Computed values

Cu₃Pr₃Sb₄ (No. 220)
functional: DFT-r2SCAN
remark: 4f levels left out
calculated band-gap energy: 0.3 eV

Li2Cu2SiTe4 (Pnma)
functional: DFT-r2SCAN
calculated band-gap energy: 0.4 eV

AlSc₂Cu₃O₆ (No. 182)
functional: DFT-HSE06
calculated band-gap energy: 3.6 eV

Nb₃AuY₁₂O₂₈ (No. 3)
functional: DFT-HSE06
calculated band-gap energy: 2.9 eV

Al₂GaSe₃ (No. 12)
functional: G0W0 with spin-orbit coupling
calculated band-gap energy: 3.0 eV

La2Zr2O5S2 (I4/mmm)
functional: DFT-r2SCAN
calculated band-gap energy: 2.6 eV

Na₂TeO₄ (No. 60)
functional: DFT-HSE06
calculated band-gap energy: 3.9 eV

Cu₄BiK₂O₈ (No. 13)
functional: DFT-r2SCAN
calculated band-gap energy: 0.0 eV

W₃PbRb₂O₁₂ (No. 155)
functional: DFT-HSE06
calculated band-gap energy: 3.9 eV

BeZn₄S₅ (No. 119)
functional: DFT-HSE06
calculated band-gap energy: 3.8 eV

VLi₃O₄ (No. 121)
functional: DD-r2SCANH
calculated band-gap energy: 7.5 eV
observed: VLi3O4 (Pmn21): optical gap 3.87 eV (single crystal, UV-visible transmission edge)

Bi₃SrBaK₃S₈ (No. 166)
functional: DD-RSH-CAM with spin-orbit coupling
calculated band-gap energy: 2.2 eV

ScAgSrTeO₆ (No. 7)
functional: DFT-HSE06
calculated band-gap energy: 4.0 eV

Ni₂Tb₂Li (No. 127)
functional: DFT-r2SCAN
remark: 4f levels left out
calculated band-gap energy: 0.0 eV

Nb₄TaCu₁₅S₂₀ (No. 111)
functional: DFT-HSE06
calculated band-gap energy: 2.6 eV

Ba4HfO6 (R-3c)
functional: DFT-r2SCAN
calculated band-gap energy: 3.5 eV

YSi₃ (No. 63)
functional: r2SCAN+rVV10
calculated band-gap energy: 0.0 eV

BiZn₂O₆H₃ (No. 11)
functional: DD-RSH-CAM with spin-orbit coupling
calculated band-gap energy: 4.3 eV

Al₄Os₆Ru₄Ti₄CsAs₂ (No. 139)
functional: DFT-r2SCAN
calculated band-gap energy: 0.0 eV

AlBeZn₃AsS₄ (No. 4)
functional: DFT-HSE06
calculated band-gap energy: 3.6 eV

BiY₃O₆ (No. 148)
functional: DFT-r2SCAN
calculated band-gap energy: 3.6 eV

Nb₂SrSe₄ (No. 57), start: r²SCAN
functional: GW (G0W0 from r2SCAN)
calculated band-gap energy: 1.0 eV

TaZr₂Si₂ (No. 127)
functional: DFT-PBEsol
calculated band-gap energy: 0.0 eV

ZnPd₃NiBa₅ (No. 36)
functional: DFT-r2SCAN
calculated band-gap energy: 0.0 eV